DFT results

cubic SrLa (Pm3̄m) | PET-MAD-S 1.6 (machine-learned potential) | energy difference ΔE with respect to the Cmmm phase 19.67 meV/atom
GaAl5PSb4As (Pm), +1.5% biaxial strain in the (100) plane | PBE | effective mass of electrons 0.09 m₀
wurtzite InN (P63mc), +1.5% biaxial strain in the (0001) plane | PBEsol | lattice constant a 3.584 angstrom | c 5.634 angstrom | crystal density 6.827 g/cm³ | nearest-neighbor distance averaged over all atoms 2.168 angstrom | shortest center-to-vertex distance in the N coordination polyhedron 2.168 angstrom | first-shell N bond distance (max.) 2.169 angstrom; vs measured: unstrained InN (P63mc): a = 3.53 Å (300 K); unstrained InN (hexagonal, P63mc): density = 6.88 g/cm³ (298 K)
WMo3S8, sheet, +4.5% uniaxial strain along a shortest lattice vector, other dimensions held | GLLB-SC | direction-averaged hole mass mh (harmonic mean) 1.590 m₀
trigonal Ca₃SnNb₂O₉ (P3̄m1) | PBEsol | average volume per atom 14.3 Å^3/atom
monoclinic Mg₂SnSiO₆ (Cm) | PBEsol | compression modulus 96 GPa
rhombohedral MgInAlO₄ (R3m), ε_[0001] = +1%, uniaxial | PBEsol | total energy per atom referenced to zero strain 0.622 meV/atom | σ (uniaxial, tension positive) 1.974 GPa
orthorhombic SnWO₅ (Pmc2₁), ε_[001] = -1%, uniaxial | r2SCAN+SOC | theoretical direct band gap 1.939 eV
trigonal Ga₂AlB₃N₆ (P3m1) | PBE+D3(BJ) | average volume per atom 11.9 Å^3/atom
trigonal TaC (P3m1) | LDA (remark: doubtful: it includes the strain energy of another functional's geometry) | formation energy from the elements 0.59 eV/atom; vs measured: TaC (Fm-3m): formation enthalpy = -35 kcal/mol (298 K)
zinc-blende AlSb, (111) plane strained biaxially by +1.2% | PBE+D3(BJ) | direction-averaged hole mass mh (harmonic mean) 0.175 m₀ | total energy per atom referenced to zero strain 3.162 meV/atom | average of the two in-plane principal stresses (tension taken as positive) 1.383 GPa; vs measured: unstrained AlSb (F-43m): hole mass = 0.4 m_e (mean value)
β-NaFeO2-type ZnGeN₂, (100) plane strained biaxially by -1% | PET-OMat-S (machine-learned potential) | average volume per atom 11.6 Å^3/atom; vs measured: unstrained ZnGeN2 (Pna21): volume = 11.40 Å³/atom (diffraction)
hexagonal VReSe₄ (P6̄m2), at a pressure of 6 GPa | r2SCAN+rVV10 | magnetic moment per atom 0.20 μB per atom
rhombohedral Li₂TaAsO₆ (R3) | PET-OMat-S (machine-learned potential) (remark: without LO-TO splitting) | top zone-centre optical mode 843 cm-1
trigonal NbSi₂C₃ (P3m1), at the lattice parameters of TiSi₂C₃ | LDA (remark: doubtful: the average over energy may be far from the value at the Fermi level itself, and can even change the other way) | D(E) averaged from about 0.4 eV below to about 0.4 eV above EF 0.278 states/eV per atom
orthorhombic NbW₂MoSe₈ (Pmm2), ε_[001] = +3%, uniaxial | PBE+D3(BJ) | first-shell Se bond distance (max.) 2.605 angstrom | mean ε_trans -0.535 %